Crystal & Symmetry & Case & lab value & Functional & Result \\
\hline
Mn2RuGe & F-43m & - & - & DFT (r2SCAN) & atomic volume 13.5 Å^3/atom \\
MgSnN2 & R-3m & - & - & r2SCANh & magnetic moment per atom 0.00 Bohr magnetons per atom \\
thoreaulite (O6SnTa2) & - & - & O6SnTa2 (Cc): volume = 12.85 Å³/atom (diffraction) & r2SCAN+rVV10 & atomic volume 12.8 Å^3/atom \\
Ba2CoWO6 & Fm-3m & transition: Néel & - & r2SCAN+U fit to orders & Néel temperature in the mean-field approximation from a fit to the energies of magnetic configurations 28 K; paramagnetic Curie temperature θp by total-energy mapping of magnetic orders -28 K; spin-wave bandwidth from exchange constants fitted to magnetic orderings 5 meV \\
H2MnNa2O & #9 & - & - & DFT (r2SCAN) & atomic volume 13.8 Å^3/atom \\
AsCaCd2P & #164 & - & - & HSEsol & atomic volume 22.6 Å^3/atom \\
F4FeLi & #30 & - & - & DFT (r2SCAN) & atomic volume 10.6 Å^3/atom \\
tetragonal perovskite CrF3K & - & - & - & r2SCAN+rVV10 & volumetric mass density 3.43 g cm⁻³; atomisation energy per atom 4.37 eV/atom \\
CsBaTaO4 & Pnma & - & - & HSEsol & enthalpy of formation -2.78 eV/atom \\
FSeTl3 & #148 & - & - & hybrid DFT (HSE06) & calculated electronic band gap 0.77 eV \\
CsBi2CuS4 & Cmc21 & - & volume = 26.35 Å³/atom (diffraction) & DFT-PBE & atomic volume 27.6 Å^3/atom \\
elpasolite Cs2F6InK & #225 & - & - & hybrid DFT (HSE06) & magnetic moment per atom 0.00 Bohr magnetons per atom \\